Crystal	Symmetry	System	Method	Remark	Result	expt.
ZrTi3O8	Cmmm	-	r²SCAN	-	cell volume per atom 11.0 Å3/atom	-
TiSnS2Te2	P3m1	neutral Te-on-S antisite defect (Te_{S}) (next to 3 Sn), supercell of 24 atoms	r2SCAN+D3(BJ)	-	average outward breathing displacement of the defect's nearest neighbours 0.071 angstrom; displacement d_max of the most displaced host atom 0.091 angstrom	-
BiSb3Se3Te3	Cm	-	PBE	-	lattice parameter a 21.28 angstrom; cell parameter along the b axis 4.229 angstrom; c-axis lattice parameter 7.293 angstrom; mass per unit volume 6.075 g/cm³; mean NN distance 2.907 angstrom; conventional-cell β 95.97 °	-
Y4Ni3PtSb4	P-43m	-	PBE	-	mass per unit volume 7.566 g/cm³; mean NN distance 2.777 angstrom; lattice parameter a 6.435 angstrom; mean bond length at the Ni site for 8-fold coordination 2.772 angstrom; mean bond length at the Pt site for 8-fold coordination 2.831 angstrom	-
BaAg2S2	P-3m1	(11-20) surface, 4.4 Å thick film	PBE	-	E_vac − E_CBM 2.67 eV	-
Sn	Fm-3m	(111) surface, 8.2 Å thick film	LDA	-	surface energy per unit area 0.48 J/m²	Sn (I41/amd): mean surface energy = 0.673 J/m² (at melting point, in vacuum, zero creep)
In2GaAlP4	R3m	Hg substitutional on Al (Hg_{Al}), sublattice concentration 1/4	r²SCAN	doubtful	total spin magnetic moment of the cell 0.411 μB; largest atomic spin magnetic moment 0.037 μB	-
LiInAsCl	R3m	(11-20) surface, 6.3 Å thick film	MACE-MPA-0 (machine-learned potential)	-	surface energy per unit area 0.43 J/m²	-
CoFe	P-6m2	(11-20) surface, 5.0 Å thick film	r²SCAN	-	near-Fermi-level density of states (DOS, window half-width ≈ 0.2 eV) 0.829 states/eV per atom; largest atomic spin magnetic moment 3.081 μB	-
ZnScGaO4	Imma	-	r2SCAN+D3(BJ)	-	orientationally averaged effective hole mass (harmonic average) 1.330 m0; GH 78.39 GPa; Hill Young's modulus EH 205.4 GPa; highest Γ-point phonon frequency of the simulation cell 678.8 cm⁻¹; mixing energy relative to ZnGa2O4 and ZnSc2O4 in the Fd-3m structure 33.92 meV atom⁻¹; Poisson's ratio (Hill) 0.310	-
CoPtCu	P3m1	(11-20) surface, 4.0 Å thick film	PBEsol	-	near-Fermi-level density of states (DOS, window half-width ≈ 0.2 eV) 1.311 states/eV per atom; spin polarisation in the vicinity of the Fermi level -62.87 %; largest atomic spin magnetic moment 1.966 μB	-
ScAl3N4	Pm-3m	-	r²SCAN	-	lattice parameter a 4.190 angstrom	-
rhombohedral MoS2	-	neutral Mo-on-S antisite defect (Mo_{S}) (site 2 of 2), (0001)-oriented, in-plane biaxial strain of -1%, supercell size 36 atoms	LDA	-	total spin magnetic moment of the cell 2 μB; largest atomic spin magnetic moment 1.770 μB	-
FeB-type TiSi	Pnma	vanadium substitutional on Ti, x_V = 6.25%	WC	-	near-Fermi-level density of states (DOS, window half-width ≈ 0.4 eV) 0.443 states/eV per atom	-
InGaTe2	I222	-	PET-MAD-S 1.6 (machine-learned potential)	-	cell volume per atom 31.0 Å3/atom	-
InOBr	Pmmn	Cd substituting for In, 1 in 8	PBE+D3(BJ)	doubtful: the moment doesn't fit the electron count, so bands are partly filled on this k-mesh	total spin magnetic moment of the cell 0.501 μB; largest atomic spin magnetic moment 0.048 μB	-
Cs2Li2BrCl3	P-4m2	-	revPBE+D3(BJ)	-	cell volume per atom 30.2 Å3/atom	-
Al5PAs3Sb	R3m	(11-20) surface, 6.1 Å thick film	revTPSS	-	ionization potential (IP) 5.20 eV	-
Ni3Zn2O8	P6_3mc	P substitutional on O (P_{O}) (next to 3 Ni), sublattice concentration 1/16	r²SCAN	-	lattice parameter a 5.767 angstrom; c-axis lattice parameter 9.607 angstrom; atomic volume change ΔΩ/Ω0 9.370 %	-
Mg2ZnO3	-	thin (001)-oriented layer, slab thickness ca. 9 Å, Miller indices {110} in the underlying cubic lattice, Cu substitution at the outermost Mg positions	PBE	-	mean NN distance 2.071 angstrom; vertical distance between the top and bottom atoms 7.393 angstrom; separation between a replacement atom and the closest atom in the rest of the thin film 2.089 angstrom	-
diamond cubic Si	Fd-3m	(110) surface, 9.6 Å film, hydrogen-capped	PBEsol	-	calculated Eg^dir 0.934 eV	bulk Si (diamond, Fd-3m): smallest direct gap = 3.4 eV (approximate)
AlCu	R-3m	(10-10) surface, 7.1 Å thick film	PBEsol	-	work function φ 4.34 eV	-
orthorhombic GeS	-	freestanding sheet, 3-layer	rev-vdW-DF2	-	E_vac − E_CBM 3.78 eV	GeS (Pnma): electron affinity = 4.11 eV (photoemission ionisation energy minus band gap)
Nb4C5	I4/m	-	PET-OMAD-S (machine-learned potential)	-	bulk modulus 234 GPa	-